First-principles data

Q: What does SCAN give for matlockite-type PbBrF?
A: The C33 is 34.8 GPa, the C44 is 18.5 GPa and the C66 is 30.1 GPa.

Task: estimate the HSE06+D3 result for phenacite-type Zn2GeO4.
Answer: formation energy per atom -1.7 eV per atom

Task: estimate the LAK result for tetragonal CuBiOSe (space group P4/nmm, no. 129).
Answer: formation energy per atom -0.7 eV per atom

Task: estimate the PBE0 result for cubic In3Gd (space group Pm-3m, no. 221).
Answer: length of lattice vector a 4.641 Å
In the lab, it shows a = 4.606 Å (powder, 297 K, X-ray diffraction).

Task: estimate the r²SCAN+D4 result for C15 TaV2 (space group Fd-3m).
Answer: net magnetization 0.0 μ_B/atom

Q: What does B3LYP give for zinc blende BP (space group F-43m, no. 216)?
A: The εs is 8.
In the lab, it shows a static permittivity of 11 (cubic, 298 K).

Task: estimate the SCAN result for AlB2-type YB2 (space group P6/mmm).
Answer: length of lattice vector a 3.289 Å and c 3.855 Å
Experimentally, YB2 (P6/mmm) has a = 3.29, c = 3.835 Å (AlB2 type).

Task: estimate the SCAN result for lacunar spinel V4GaSe8 (space group F-43m, no. 216).
Answer: length of lattice vector a 10.177 Å
When it is measured, a = 10.141 Å (cubic lacunar spinel, powder, 300 K, x-ray diffraction).

Q: What does vdW-DF2 give for trigonal Cu3MgO6H6Cl2 (space group P-3m1, no. 164)?
A: The mean atomic volume is 12 Å³ per atom.
Measurements on Cu3MgO6H6Cl2 (P-3m1) find a volume of 10.88 Å³/atom (293 K, diffraction).

Q: What does BEEF-vdW give for perovskite TiYO3 (remark: the same as without the splitting, since it is a metal in BEEF-vdW)?
A: The frequency of the highest optical mode at Γ with LO–TO splitting is 503 cm^-1.

Q: What does B3LYP give for chalcopyrite AgFeSe2 (space group I-42d)?
A: The length of lattice vector a is 6.056 Å and the c is 11.272 Å.

Q: What does HSE06+D3 give for hcp Ru (space group P63/mmc, no. 194)?
A: The length of lattice vector a is 2.657 Å and the c is 4.196 Å.
When it is measured, a = 2.704, c = 4.282 Å (hcp, 298 K).

Q: What does r²SCAN0 give for phenacite (Be2SiO4)?
A: The electronic part of the relative permittivity (εel) is 2.63.

Task: estimate the BEEF-vdW result for alpha-Ti.
Answer: mean atomic volume 17 Å³ per atom
Experimentally, Ti (P63/mmc) has a volume of 17.66 Å³/atom (diffraction).

Q: What does BEEF-vdW give for AlTa2C MAX phase?
A: The bulk modulus B is 197 GPa.
When AlTa2C (P63/mmc) is measured, the bulk modulus is 251 GPa (by compression in a diamond-anvil cell).

Q: What does rev-vdW-DF2 give for C15 Co2Hf?
A: The formation energy per atom is -0.4 eV per atom.
In experiments on it, the formation enthalpy is -118.2 kJ/mol (298 K, direct synthesis calorimetry).

Task: estimate the rev-vdW-DF2 result for roquesite (InCuS2).
Answer: formation energy per atom -0.5 eV per atom
As measured, InCuS2 (I-42d) has a formation enthalpy of -221.7 kJ/mol.

Task: estimate the rev-vdW-DF2 result for A15 Mo3Si.
Answer: formation energy per atom -0.3 eV per atom
When Mo3Si (Pm-3n) is measured, the formation enthalpy is -116.4 kJ/mol (298 K, Knudsen effusion).

Task: estimate the r²SCANh result for monoclinic Sn2P2Se6 (space group P21/c, no. 14).
Answer: calculated electronic band gap 2.0 eV
Experiment gives it a band gap of 1.73 eV (single crystal).

Q: What does r²SCAN0 give for Rb2Zn3(SeO3)4 (space group P21/c)?
A: The formation energy per atom is -1.3 eV per atom.

Q: What does OFR2 give for Tl6SI4 (space group P4/mnc)?
A: The length of lattice vector a is 9.110 Å and the c is 9.612 Å.
When it is measured, a = 9.176, c = 9.588 Å (293 K, diffraction).

Q: What does rev-vdW-DF2 give for mullite-type Mn2BiO5?
A: The C33 is 275 GPa, the C44 is 80.3 GPa and the C66 is 68.6 GPa.

Task: estimate the MS2 result for Pd2ZrSn (space group Fm-3m).
Answer: length of lattice vector a 6.579 Å
When it is measured, a = 6.561 Å (cubic MnCu2Al-type full Heusler, 300 K, powder XRD).

Q: What does r²SCAN0 give for B2 CsI?
A: The mean atomic volume is 49 Å³ per atom.
As measured, CsI (Pm-3m) has a volume of 47.62 Å³/atom (diffraction).

Task: estimate the DFT-PBEsol result for alpha-Bi2Se3.
Answer: calculated Eg (direct) 0.15 eV
In experiments on it, the band gap is 0.28 eV (tetradymite type).

Q: What does r²SCAN+D4 give for cubic Laves phase Pt2La?
A: The mean atomic volume is 20 Å³ per atom.
In the lab, it shows a volume of 19.58 Å³/atom (diffraction).

Q: What does DFT-PBE give for hexagonal Laves phase Al2Hf?
A: The length of lattice vector a is 5.256 Å and the c is 8.701 Å.
Measurements on it find a = 5.23, c = 8.651 Å (Zn2Mg type).

Q: What does HSEsol give for sylvite (KCl)?
A: The aggregate shear modulus is 10.4 GPa, the orientation-averaged Young's modulus is 26.3 GPa, the polycrystalline Poisson's ratio ν is 0.269, the C11 is 44.6 GPa, the C12 is 6.2 GPa and the C13 is 6.2 GPa.
Measurements on KCl (Fm-3m) find a shear modulus of 9.51 GPa (isotropic average of measured elastic constants), a Young's modulus of 24 GPa (298 K, forged single crystal), a Poisson's ratio of 0.278 (rock salt, 295 K, Hill average from single-crystal elastic constants, ultrasonic pulse), a C11 of 40 GPa (NaCl type, single crystal) and a C12 of 6.9 GPa (sylvite, single crystal, 298 K).

Q: What does r²SCANh give for Li2O (space group Fm-3m)?
A: The calculated Eg (direct) is 7.13 eV.

Task: estimate the DFT-r2SCAN result for α-BeSO4.
Answer: formation energy per atom -2.0 eV per atom
Experiment gives it a formation enthalpy of -288.05 kcal/mol, or -2.0818 eV/atom (α, 298 K).

Task: estimate the r²SCAN with independent particles and HSE06's gap, at long wavelengths result for Ba5Ta4O15 (space group P-3m1) (on the r2SCAN structure).
Answer: index of refraction (n) 2.06 and linear birefringence 0.0791

Q: What does vdW-DF-cx give for cubic CoKF3?
A: The formation energy per atom is -2.2 eV per atom.